formula, space group, case, method, remark, result, experiment
NiRu, Pmm2, -, r²SCAN, -, DOS within ~0.2 eV of EF 1.190 states/eV per atom, -
MoSSe, P63mc, -, PBE0@PBE, -, computed bandgap energy 1.8 eV, "MoSSe (P3m1): band gap 1.96 eV (film, 1 layer, 13 K, scanning tunnelling spectroscopy)"
HfOF2, P4/mmm, at 3 GPa, GW (G0W0@LDA), -, computed bandgap energy 6.8 eV, -
InAl2PAs2, Imm2, -, GFN1-xTB (tight binding), -, cell volume per atom 23 Å³ per atom, -
SiC7, P-43m, (001) plane strained biaxially by +2%, PBEsol, without LO-TO splitting, ω_max(Γ) 1192 1/cm, -
TaW2MoS8, Pmm2, "uniaxial strain ∥ [100]: -3%, transverse dimensions constant", GFN1-xTB (tight binding), -, DOS within ~0.4 eV of EF 0.361 states/eV per atom; energy relative to the unstrained structure 9.672 meV atom⁻¹; uniaxial stress (tension positive) -6.446 GPa, -
GeSi2N4, Pm, (100) plane strained biaxially by -0.8%, GFN1-xTB (tight binding), -, computed direct band gap 4.219 eV, -
PbGe3S2Se2, Imm2, -, PBE, -, unit-cell edge length a 5.695 angstrom; cell length b 5.735 angstrom; c lattice constant 11.76 angstrom; mass per unit volume 5.598 g/cm^3; mean nearest-neighbour (NN) spacing 2.626 angstrom, -
Mg3MnO4, Pm-3m, -, PBEsol, -, electron effective mass 0.33 m₀, -
CdP2O6 (cadmium metaphosphate), C2/m, -, PBEsol, -, electron effective mass 0.36 m₀, -
PtNi3GeSi3, Pm, under uniaxial strain of +1% in the [100] direction, r²SCAN, -, DOS within ~0.2 eV of EF 0.280 states/eV per atom; energy relative to the unstrained structure 0.761 meV atom⁻¹; uniaxial stress (tension positive) 1.919 GPa, -
PdCo2, C2/c, -, PBE, -, total magnetic moment per atom 1.3 μB per atom, -
MgTiTa2O8, P2, -, PBEsol, -, unit-cell edge length a 4.650 angstrom; cell length b 5.636 angstrom; c lattice constant 5.003 angstrom; mass per unit volume 7.118 g/cm^3; mean nearest-neighbour (NN) spacing 1.925 angstrom; cell angle beta (conventional cell) 90.12 deg, -
Mg4CBr4, I4/mmm, at a pressure of 1.5 GPa, r²SCAN, doubtful, hole effective mass (harmonic mean over directions) 0.533 m₀, -
HfZrSiO6, P3m1, -, PBEsol+U, doubtful, hole effective mass (harmonic mean over directions) 1.347 m₀, -
L12 PdFe3, -, -, PBE, -, formation energy from the elements 0.1 eV per atom, -